DFT results

crystal; symmetry; case; method; remark; result; experiment
NaLi2AcP2; P-3m1, no. 164; +1.6% strain along [0001], no Poisson relaxation; GGA-PBEsol; -; "median optical excitation energy 3.445 eV; strain energy per atom 1.287 meV/atom; stress along the uniaxial loading direction (positive for tension) 1.382 GPa"; -
CoNi3Cu2; P-3m1, no. 164; -; GGA-PBEsol; -; compression modulus 207 GPa; -
Ga2Al2As3Sb; P3m1, no. 156; -; r2SCAN meta-GGA; -; "elastic tensor component C13 28.85 GPa; elastic tensor component C33 150.7 GPa; elastic tensor component C44 33.58 GPa; Hill-averaged Poisson ratio 0.246; empirical Vickers hardness estimate 6.273 GPa; longitudinal wave speed c_L in a polycrystal 5.169 km s⁻¹"; -
Pt3Ni2CuAl6; Cmmm; -; AM05; -; D(E) averaged from about 0.4 eV below to about 0.4 eV above E_F 0.349 states/eV per atom; -
NdNb2Al4; I4/mmm, no. 139; -; GGA-PBEsol; doubtful; "D(E) averaged from about 0.2 eV below to about 0.2 eV above E_F 1.253 states/eV per atom; maximum spin magnetic moment on a single atom 3.175 μ_B"; -
ordered Zr0.5Ti0.5N; C2, no. 5; (010)-plane biaxial strain: -1.5%; GGA-PBEsol; -; cell volume per atom 10.4 Å^3/atom; -
Nb7Ni; R-3m, no. 166; -1% [11-20] uniaxial strain; r2SCAN meta-GGA; -; "cell length a 9.242 Å; cell length c 11.15 Å; density ρ 8.622 g/cm^3; nearest-neighbor distance averaged over all atoms 2.753 Å; shortest Nb–neighbor distance in the first coordination shell 2.697 Å; largest Nb–ligand distance in the first coordination shell 3.280 Å"; -
GeSi4C5; P3m1; -; evGW@r2SCAN; -; computed direct band gap 4.261 eV; -
LiNbPtZn; F-43m, no. 216; -; PET-OMat-S (machine-learned potential); -; "G_VRH 64.13 GPa; VRH Young's modulus 167.4 GPa; elastic tensor component C11 183.0 GPa; elastic tensor component C12 123.4 GPa; elastic tensor component C44 106.4 GPa; Hill-averaged Poisson ratio 0.305"; -
CaAuSb; P6_3mc, no. 186; -; HSE06 hybrid DFT; doubtful: it includes the strain energy of another functional's geometry; enthalpy of formation -0.89 eV/atom; -
SrPdCuZn; R3m; -; MACE-MPA-0 (machine-learned potential); -; "G_VRH 22.90 GPa; VRH Young's modulus 58.22 GPa; elastic tensor component C11 100.7 GPa; elastic tensor component C12 37.97 GPa; elastic tensor component C13 14.75 GPa; elastic tensor component C33 63.08 GPa"; -
hexachlorobenzene; P2_1/c, no. 14; -; MVS; doubtful; directional harmonic mean hole mass ⟨1/m_h*⟩⁻¹ 2.480 m0; -
RaSrSTe; R3m, no. 160; lattice parameters set to BaSrSTe values; MS1; -; electron effective mass m* 0.42 m0; -
C18H8Se4; P21/c; on the lattice of C18H8S4; HSE06+D3; -; "computed direct band gap 2.382 eV; directional harmonic mean hole mass ⟨1/m_h*⟩⁻¹ 1.018 m0"; -
Al5SiTe4; I4/m, no. 87; -; r2SCAN meta-GGA; -; "density ρ 4.788 g/cm^3; nearest-neighbor distance averaged over all atoms 2.691 Å; cell length a 9.101 Å; cell length c 5.639 Å; avg. NN distance at the Al site (6 neighbors) 2.870 Å"; -
CoAgCu6; P2/m, no. 10; -; HSE06 hybrid DFT; -; enthalpy of formation 0.07 eV/atom; -
scheelite-type hafnium germanate; -; -; r2SCAN+rVV10; -; cell volume per atom 10.2 Å^3/atom; volume 10.34 Å³/atom (diffraction)
Pb3Cl2Br4; P-3m1; on the lattice of Sn3Cl2Br4; r2SCAN+rVV10; -; median optical excitation energy 5.953 eV; -
KRuO3; P2_1/c, no. 14; -; HSE06 hybrid DFT; -; maximum spin magnetic moment on a single atom 0.494 μ_B; -
Cd4Zn4Se7Te; Pmm2, no. 25; -; Stillinger-Weber (force field); -; "G_VRH 29.50 GPa; VRH Young's modulus 76.03 GPa; Hill-averaged Poisson ratio 0.289; longitudinal wave speed c_L in a polycrystal 4.215 km s⁻¹; transverse elastic wave velocity in the polycrystal 2.298 km s⁻¹; θ_D from elastic constants 258.1 K"; -
3R-LaCuO2; -; +1.6% biaxial strain in (10-10), no Poisson relaxation; HSE06 hybrid DFT; -; "nearest-neighbor distance averaged over all atoms 1.985 Å; shortest La–neighbor distance in the first coordination shell 2.457 Å; largest La–ligand distance in the first coordination shell 2.475 Å"; -
alpha-boron oxide; P3_121, no. 152; +3% [0001] uniaxial strain; DFT-LDA; -; electron effective mass m* 1.58 m0; -
TiMnTe4; P-3m1, no. 164; -; vdW-DF-cx; doubtful: it includes the strain energy of another functional's geometry; enthalpy of formation -0.44 eV/atom; -
ordered W0.375Mo0.625; Imm2, no. 44; -; PET-OMAD-S (machine-learned potential); -; lowest zone-centre optic mode frequency (negative when imaginary) 98.76 1/cm; -